{"formula": "thallium arsenic selenide (Tl3AsSe3)", "sg": "R3m, no. 160", "xc": "DFT-PBEsol", "ΔEf [eV atom⁻¹]": -0.3}
{"formula": "MnCoNi4", "sg": "Pmm2, no. 25", "xc": "PBEsol+SOC", "net magnetic moment μ [Bohr magnetons per atom]": 1.2}
{"formula": "Sr2IrH5", "sg": "I4mm", "xc": "vdW-DF-C09", "lowest Γ-point phonon frequency excluding acoustic modes (imaginary reported as negative) [cm^-1]": 117.6}
{"formula": "YTe", "sg": "P4/nmm", "case": "on the lattice of ScTe", "xc": "DFT-PBEsol", "in-plane ρλ product [10⁻¹⁶ Ω m²]": 13.81, "out-of-plane (c-axis) ρλ product [10⁻¹⁶ Ω m²]": 31.16}
{"formula": "CdPb2S3", "sg": "Immm, no. 71", "case": "cell parameters taken from MgPb2S3", "xc": "DFT-PBEsol", "remark": "without LO-TO splitting", "highest Γ-point phonon frequency [cm^-1]": 243}
{"formula": "BeAg2TiS4", "sg": "I-42m", "xc": "DFT-HSE06", "lowest Γ-point phonon frequency excluding acoustic modes (imaginary reported as negative) [cm^-1]": 52.51}
{"formula": "InGa5NPAs4", "sg": "Pmm2", "xc": "DFT-PBEsol", "remark": "without LO-TO splitting", "highest Γ-point phonon frequency [cm^-1]": 567}
{"formula": "antimony(III) oxyfluoride (SbOF)", "sg": "Pna2_1, no. 33", "xc": "evGW0@PBEsol", "calculated energy gap [eV]": 5.5}
{"formula": "V5Au", "sg": "Cmmm, no. 65", "xc": "SOGGA11", "average DOS within approximately ±0.2 eV of the Fermi level [states/eV per atom]": 1.167}
{"formula": "PbGe2SSe2", "sg": "P-3m1, no. 164", "xc": "PET-MAD-S 1.6 (machine-learned potential)", "ΔEf [eV atom⁻¹]": -0.3}
{"formula": "TaPd", "sg": "P4/nmm, no. 129", "case": "-1.5% (001) biaxial strain", "xc": "DFT-r2SCAN", "remark": "doubtful", "avg. Fermi velocity vF [10⁵ m/s]": 4.810}
{"formula": "InAl4N5", "sg": "R-3m", "experimental value": "Al0.8In0.2N (alloy, P63mc): size of the birefringence 0.068 (film, at 413 nm, optically positive, spectroscopic ellipsometry)", "xc": "DFT-PBEsol", "directionally averaged long-wavelength refractive index": 2.448, "birefringence (ne − no)": 0.059}